{"formula": "platinum nickel silicide (PtNiSi2)", "sg": "Pmn21", "xc": "DFT (r2SCAN)", "lattice constant a [Å]": 3.496, "lattice constant b [Å]": 5.363, "lattice constant c [Å]": 5.802, "density [g/cm³]": 9.463, "mean distance to the nearest neighbour [Å]": 2.348, "shortest distance between two atoms [Å]": 2.343}
{"formula": "barium nitride (Ba2N)", "sg": "R-3m", "xc": "AM05", "energy of formation [eV/atom]": -0.63}
{"formula": "φ-AgIn2", "sg": "I4/mcm", "case": "(101) surface, 4.4 Å film", "xc": "DFT (r2SCAN)", "remark": "doubtful", "density of states within about 0.2 eV of the Fermi level [states/eV per atom]": 0.537}
{"formula": "MoSi2C3(010) surface", "sg": "Imm2", "case": "4.8 Å thick film", "xc": "DFT (PBEsol)", "mean distance to the nearest neighbour [Å]": 1.821, "distance between the film's outermost nuclei [Å]": 3.361, "shortest distance between two atoms [Å]": 1.765}
{"formula": "IrSbS", "sg": "Pmn21", "xc": "DFT (LDA)", "volume [Å³/atom]": 18.8, "experimental value": "IrSbS (Pca21): volume = 18.23 Å³/atom (diffraction)"}
{"formula": "SnGeO4", "sg": "I-4m2", "case": "bismuth substitutional on tin, on 1 of 5 sublattice sites", "xc": "revTPSS", "remark": "doubtful: the moment doesn't fit the electron count, so bands are partly filled on this k-mesh", "net spin moment of the cell [μB]": 0.594, "largest spin moment on one atom [μB]": 0.101}
{"formula": "SiGe", "sg": "I212121", "case": "antimony substitutional on silicon (site 2 of 2), on 1 of 16 sublattice sites", "xc": "WC", "remark": "doubtful: it includes the strain energy of another functional's geometry", "substitution energy [eV]": 0.96}
{"formula": "chromium iron boride (CrFeB2)", "sg": "Pmc21", "case": "(010) slab, 4.1 Å thick film", "xc": "DFT (PBEsol)", "remark": "doubtful", "surface energy [J/m2]": 3.63}
{"formula": "Al2AsSb(11-20) surface", "sg": "R3m", "case": "8.5 Å thick film", "xc": "HSE06@PBE", "calculated smallest direct gap [eV]": 1.925}
{"formula": "hexagonal ZnS", "xc": "DFT (PBEsol)", "energy of formation [eV/atom]": -0.81, "experimental value": "ZnS (phase not stated): formation enthalpy = -48.5 kcal/mol (298 K)"}
{"formula": "Na4Ag4SeSTe2", "sg": "I4mm", "case": "neutral selenium-on-silver antisite defect, 24-atom supercell, elemental reference states", "xc": "AM05", "remark": "doubtful: it includes the strain energy of another functional's geometry", "defect formation energy [eV]": 1.16}
{"formula": "Ga3AlAsP2Sb", "sg": "Aem2", "case": "mercury substitutional on aluminum, on 1 of 4 sublattice sites", "xc": "DFT (LDA)", "remark": "doubtful: it includes the strain energy of another functional's geometry", "substitution energy [eV]": 1.09}
{"formula": "lead tin sulfide (Pb3Sn2S5)", "sg": "C2/m", "case": "(010) slab, 8.4 Å thick film", "xc": "hybrid DFT (HSE06)", "calculated smallest direct gap [eV]": 1.778}
{"formula": "indium gallium sulfide (InGaS3)", "sg": "R3c", "case": "(11-20) slab, 12.7 Å thick film", "xc": "r²SCAN+D3(BJ)", "remark": "doubtful: the cells may differ in a second way, such as a distortion that only some of them made, so their differences needn't come from the stated change", "surface energy [J/m2]": 0.36}
{"formula": "barium scandium tantalum sulfide (Ba2ScTaS6)", "sg": "R-3", "case": "(11-20) slab, 7.1 Å thick film", "xc": "WC", "remark": "doubtful: it includes the strain energy of another functional's geometry", "surface energy [J/m2]": 0.50}
{"formula": "CoNi4Al5", "sg": "P4/m", "xc": "MACE-MPA-0 (machine-learned potential)", "energy of formation [eV/atom]": -0.65}
{"formula": "Ge3Si(11-20) surface", "sg": "P3m1", "case": "hydrogen-terminated film, 8.0 Å thick", "xc": "hybrid DFT (HSE06)", "calculated smallest direct gap [eV]": 2.361}
{"formula": "rubidium potassium scandium hydride (Rb2KScH6)", "sg": "Fm-3m", "case": "(110) slab, 13.0 Å thick film", "xc": "DFT (PBEsol)", "electron affinity [eV]": 2.05}
{"formula": "HfZrIn2", "sg": "P21/m", "case": "(010) surface, 10.2 Å film", "xc": "DFT (LDA)", "remark": "doubtful: it includes the strain energy of another functional's geometry", "surface energy [J/m2]": 1.62}
{"formula": "intermetallic MoAl5", "sg": "R-3c", "case": "gallium substitutional on aluminum (next to 9 Al and 3 Mo), 10% Ga-doped", "xc": "LAK", "density of states within about 0.4 eV of the Fermi level [states/eV per atom]": 0.232}
{"formula": "Si2GeSn", "sg": "P-4m2", "case": "neutral vacant germanium site, simulation box of 32 atoms", "xc": "DFT (r2SCAN)", "mean outward shift of the defect site's first shell of neighbours [Å]": -0.335, "largest shift of a host atom [Å]": 0.392}
{"formula": "tungsten titanium carbide (WTiC2)", "case": "(11-20)-cut slab, approximately 8 Å thick, {110} in cubic notation", "xc": "DFT (PBEsol)", "work function [eV]": 4.20}
{"formula": "cesium strontium antimonide (Cs5Sr2Sb3)", "sg": "I4/mmm", "xc": "DFT (r2SCAN)", "calculated band gap [eV]": 0.70}
{"formula": "Al2NP(100) surface", "sg": "P-4m2", "case": "8.9 Å thick film", "xc": "DFT (r2SCAN)", "surface energy [J/m2]": 1.06}
{"formula": "calcium copper phosphide (Ca2Cu6P5)", "sg": "I4/mmm", "case": "tellurium substitutional on phosphorus (site 1 of 3), 20% Te-doped", "xc": "PBEsol+D3(BJ)", "density of states within about 0.4 eV of the Fermi level [states/eV per atom]": 0.299}
{"formula": "titanium chromium nitride (Ti3Cr2N5)", "sg": "C2/m", "case": "(100) slab, 4.2 Å thick film", "xc": "DFT (PBEsol)", "density of states within about 0.2 eV of the Fermi level [states/eV per atom]": 0.436, "spin polarisation near the Fermi level [%]": -44.22, "largest spin moment on one atom [μB]": 1.015}
{"formula": "vanadium tantalum molybdenum carbide (V2TaMoC4)", "sg": "C2/m", "xc": "DFT (r2SCAN)", "energy of formation [eV/atom]": -0.45}
{"formula": "HfTa2Ge2Si4(001) surface", "sg": "C222", "case": "20.1 Å thick film", "xc": "DFT (PBEsol)", "density of states within about 0.2 eV of the Fermi level [states/eV per atom]": 0.429}
{"formula": "SbBr3", "sg": "C2/m", "xc": "hybrid DFT (HSE06)", "calculated band gap [eV]": 2.85}
{"formula": "ZnSnAsSb", "sg": "R3m", "case": "(11-20) surface, 4.3 Å film", "xc": "BLYP", "calculated band gap [eV]": 0.60}
{"formula": "MoSeTe", "sg": "P63mc", "xc": "WC", "mean electron mass [m_e]": 0.48}
{"formula": "tungsten aluminum nitride (WAlN2)", "sg": "P3m1", "case": "(11-20) slab, 4.5 Å thick film", "xc": "AM05", "work function [eV]": 3.27}